* CaNiO [P42/mmc], on the lattice of CaNiN: DFT-r2SCAN (remark: doubtful: the average over energy may be far from the value at the Fermi level itself, and can even change the other way) DOS near EF (about ±0.2 eV) 0.327 states/eV per atom
* AgCuO2 [P21/c, #14], +5.4% shear strain between [100] and [010]: vdW-DF3-opt1 energy difference ΔE with respect to the unstrained lattice 4.599 meV per atom, τ_shear 2.315 GPa
* Co2NiCu2Al5 [Cm, #8]: vdW-DF2 DOS near EF (about ±0.2 eV) 0.535 states/eV per atom
* TiVRh [P2/c], -1.5% biaxial strain in the (001) plane: PET-OMAD-S (machine-learned potential) volume 13.8 Å3/atom
* r-BN [R3m]: GFN1-xTB (tight binding) calculated Eg^dir 4.038 eV; vs observed: BN (hexagonal (layered), P63/mmc): smallest direct gap = 6.42 eV (film, 300 K, photocurrent excitation spectroscopy)
* AgInSeS [R3m, #160]: HSEsol calculated E_gap 0.52 eV
* Zn6STe5 [P3m1, #156]: GW (G0W0 from PBEsol) calculated E_gap 1.30 eV
* VSe [P63/mmc, #194], +2.4% uniaxial strain along [1-100]: SevenNet-l3i5 (machine-learned potential) (remark: not the ground state) volume 17.9 Å3/atom; vs observed: unstrained VSe (P63/mmc): volume = 16.59 Å³/atom (diffraction)
* Ba3Mg2Cu2Bi4 [P-3m1, #164]: SevenNet-l3i5+D3(BJ) (machine-learned potential) lowest zone-center optical phonon frequency (negative if imaginary) 27.76 cm⁻¹
* Co4Au5 [I4/mmm, #139], no spin: DFT-r2SCAN DOS near EF (about ±0.4 eV) 2.014 states/eV per atom
* Hf4O4TeS3 [Pmm2, #25]: r2SCAN+D3(BJ) hole effective mass mh* harmonically averaged over directions 0.513 m0
* AsH3 [Ama2, #40]: vdW-DF3-opt2 volume 15.3 Å3/atom
* MgInSnSb [P4mm, #99], -1.5% uniaxial strain along [001]: DFT (LDA) (remark: doubtful) DOS near EF (about ±0.2 eV) 0.433 states/eV per atom, average vF 9.075 10⁵ m/s
* Ba4Pd4Li3CuZn4 [R3m, #160]: DFT-PBEsol lowest zone-center optical phonon frequency (negative if imaginary) 44.55 cm⁻¹
* KGaTe2 [I-42d, #122]: DFT-HSE06 (remark: doubtful: it includes the strain energy of another functional's geometry) formation energy -0.79 eV atom⁻¹
* CaSn2S3 [I4/mmm]: DFT-HSE06 calculated E_gap 0.58 eV
* CdZn5SSe5 [P3m1, #156], -0.8% uniaxial strain along [11-20]: DFT-PBEsol calculated Eg^dir 1.151 eV
* MgCoIrSn [F-43m, #216]: DFT-r2SCAN incompressibility 140 GPa
* Nb5Mn [P4/mmm, #123], +1% uniaxial strain along [100]: PET-OMat-S (machine-learned potential) volume 17.1 Å3/atom
* Lu8AsPS4 [Amm2, #38]: DFT-r2SCAN formation energy -1.63 eV atom⁻¹
* Fe3Ni5 [R-3m, #166]: mBEEF calculated E_gap 0.00 eV
* KCuH3 [I4/mmm]: DFT-r2SCAN Debye characteristic temperature from elastic data 271.7 K
* CsRbLa2O4 [P-6m2]: G0W0+BSE BSE refractive index at 589 nm 1.998
* BaCaF2 [R-3m, #166]: DFT (LDA) lowest zone-center optical phonon frequency (negative if imaginary) 109.0 cm⁻¹
* CrPd2Cu6 [C2/m]: vdW-DF-C09 (remark: doubtful: it includes the strain energy of another functional's geometry) formation energy 0.02 eV atom⁻¹
* Ca2LaPt2PdGe3 [Amm2, #38]: PET-OMat-S (machine-learned potential) Voigt–Reuss–Hill shear modulus 34.06 GPa, Young's modulus (Voigt–Reuss–Hill average) 90.12 GPa, Poisson's ratio (Voigt–Reuss–Hill average) 0.323, polycrystalline P-wave velocity 3.956 km s⁻¹, polycrystalline transverse sound velocity 2.023 km s⁻¹, Debye characteristic temperature from elastic data 245.8 K
* Fe7Ge [I4/mmm, #139]: MS0 DOS near EF (about ±0.2 eV) 0.525 states/eV per atom, spin polarization ratio near the Fermi energy -9.11 %, max. atomic spin moment ms 2.754 μ_B
* Ni7Ge [P-6m2, #187]: DFT-r2SCAN DOS near EF (about ±0.2 eV) 1.224 states/eV per atom, spin polarization ratio near the Fermi energy -69.90 %, max. atomic spin moment ms 0.791 μ_B
* RhPt5 [P4/mmm], +4.5% biaxial strain in the (001) plane: DFT-r2SCAN volume 15.4 Å3/atom
* Hf3Se4Te2 [C2/m, #12]: rev-vdW-DF2 DOS near EF (about ±0.2 eV) 0.147 states/eV per atom
* NiPd3Te6 [R3m, #160]: DFT-r2SCAN DOS near EF (about ±0.2 eV) 0.397 states/eV per atom
* RbLiGeF6 [P312, #149], +2% biaxial strain in the (11-20) plane: SevenNet-l3i5 (machine-learned potential) energy difference ΔE with respect to the unstrained lattice 1.879 meV per atom, average in-plane normal stress (+ tensile, − compressive) 0.913 GPa